First-principles data

| Formula | Symmetry | Case | Functional | Remark | Result | measured |
|---|---|---|---|---|---|---|
| orthorhombic NbRu2Al6 | #69 | - | r2SCAN | - | density of electronic states g(E) within roughly 0.2 eV on either side of the Fermi level 0.378 states/eV per atom; spin polarization near the Fermi level -1.62 %; maximum atom-resolved spin moment 1.147 Bohr magnetons | - |
| trigonal Hf2TaWS8 | #156 | - | HSE06 | - | density of electronic states g(E) within roughly 0.4 eV on either side of the Fermi level 0.239 states/eV per atom | - |
| Ca2NiN2 | I4/mmm | - | HSE06 | - | cell length a 3.567 angstrom; c-axis lattice parameter 12.18 angstrom; calculated density 3.576 g/cc; mean nearest-neighbour distance 2.032 angstrom; shortest Ca nearest-neighbour distance 2.460 angstrom; d_max from Ca to its first coordination shell 2.526 angstrom | a = 3.572, c = 12.194 Å (powder XRD) |
| tetragonal V2Ta5 | #139 | fixed Zr2Ta5 cell | r2SCAN | - | mean nearest-neighbour distance 2.903 angstrom; ⟨d⟩ from the V site to its 13 NNs 3.013 angstrom | - |
| monoclinic Cs4CdZnSn2 | #12 | - | MACE-MPA-0 (machine-learned potential) | doubtful: it relaxed to a cell whose proportions differ from the given one's by over 8% | wavenumber of the lowest-lying optical phonon at the Brillouin zone centre (negative if imaginary) 33.35 1/cm | - |
| CrTe5 | Cmcm | - | HSE06 | - | calculated band gap 0.00 eV | - |
| trigonal Ta4W2Mo3 | #164 | - | PBEsol+DMFT | - | maximum PM-phase persistent d-shell moment 0.032 Bohr magnetons; instantaneous d-shell moment (maximum over sites) 1.740 Bohr magnetons; quasiparticle mass enhancement factor m*/m_b 1.032 | - |
| Sb8Se9 | R-3m | - | rev-vdW-DF2 | - | formation energy -0.24 eV atom⁻¹ | - |
| tetragonal Sr3Al2O6 | #139 | (100) biaxial strain, ε = +1.2% | PBEsol | - | average volume per atom 12.9 A^3/atom | - |
| HfMo5 | Cmmm | - | r2SCAN | - | K_0 234 GPa | - |
| rhombohedral Fe3N2 | #167 | magnetic configuration: parallel | HSE06 | - | density of electronic states g(E) within roughly 0.2 eV on either side of the Fermi level 0.258 states/eV per atom; spin polarization near the Fermi level -2.26 %; maximum atom-resolved spin moment 3.004 Bohr magnetons | - |
| anti-CdI2-type Ta2C | - | (11-20) biaxial strain, ε = +3% | r2SCAN | - | ε_zz (z normal to the (11-20) plane) -1.736 % | - |
| Rh5Co7 | P3m1 | - | MACE-MPA-0 (machine-learned potential) | - | single-crystal elastic constant C44 86.53 GPa; Poisson's ratio (Voigt–Reuss–Hill average) 0.293; isotropic aggregate V_P 6.010 km s⁻¹; polycrystalline transverse sound velocity 3.253 km s⁻¹; θ_D from elastic constants 464.4 K | - |
| monoclinic C2H6Zn | #14 | 4 GPa | HSE12s | - | calculated band gap 5.22 eV | - |
| tetragonal YCuZnIn2 | #107 | - | r²SCAN+rVV10 | - | density of electronic states g(E) within roughly 0.2 eV on either side of the Fermi level 0.385 states/eV per atom | - |
| tetragonal Nb5MnPt4 | #123 | fixed Nb5MnRh4 cell | PBEsol | - | density of electronic states g(E) within roughly 0.2 eV on either side of the Fermi level 0.864 states/eV per atom | - |
| tetragonal Zr2MnIr2NiAl2 | #115 | - | PET-OMat-S (machine-learned potential) | - | formation energy -0.70 eV atom⁻¹ | - |
| rhombohedral Al5As2Sb3 | #166 | - | PET-OMAD-S (machine-learned potential) | - | wavenumber of the lowest-lying optical phonon at the Brillouin zone centre (negative if imaginary) 49.85 1/cm | - |
| Xe | Fmmm | - | PET-OMat-S+D3(BJ) (machine-learned potential) | - | average volume per atom 68.2 A^3/atom | - |
| C3H3ClN2O3 | P21/m | - | LDA | doubtful: it includes the strain energy of another functional's geometry | formation energy -0.32 eV atom⁻¹ | - |
| trigonal SnBi4S7 | #164 | - | rev-vdW-DF2 | - | average electron effective mass 0.23 mₑ | - |
| zircon-type GdVO4 | - | (100) biaxial strain, ε = -1.5% | PBEsol | - | average volume per atom 13.3 A^3/atom | unstrained GdVO4 (I41/amd): volume = 13.63 Å³/atom (diffraction) |
| orthorhombic Bi3NbO7 | #20 | - | LDA | - | average electron effective mass 0.58 mₑ | - |
| Zn3AsCl3 | Pm | - | r2SCAN | - | K_0 28 GPa | - |